Calculated properties

crystal  space group  functional  volume [A^3/atom]  experiment
orthorhombic Nd₆P₄Te  No. 63  r²SCAN  28.0  -
cubic Sr₄CuFe₃O₁₂  No. 229  r2SCAN+U  11.4  -
trigonal HgSb₂O₆  No. 162  r²SCAN  13.3  -
NaNbO3  R3c  HSE  11.9  volume = 11.93 Å³/atom (84 K, diffraction)